DFT results

Crystal; Symmetry; Case; Theory; Result; experimental value
trigonal ordered In0.5Al0.5P0.5As0.5; P3m1; (0001) biaxial strain, ε = +0.5%; GFN1-xTB (tight binding); lowest optical phonon at the zone centre (negative if imaginary) 19.82 cm⁻¹; -
Co2Si; P63/mmc; -; DFT-PBEsol; volume 10.3 Å³/atom; Co2Si (Pnma): volume 10.89 Å³/atom (diffraction)
monoclinic WMo2GeSi5; Cm; under uniaxial strain of -3.6% in the [010] direction; DFT-r2SCAN; "density of states within about 0.2 eV of the Fermi level 0.077 states/eV per atom; energy relative to the unstrained cell 26.48 meV/atom; uniaxial stress, positive in tension -17.67 GPa"; -
hexagonal Mn3Fe3Sn2; P-6m2; -; PET-OMat-S (machine-learned potential); bulk modulus 56 GPa; -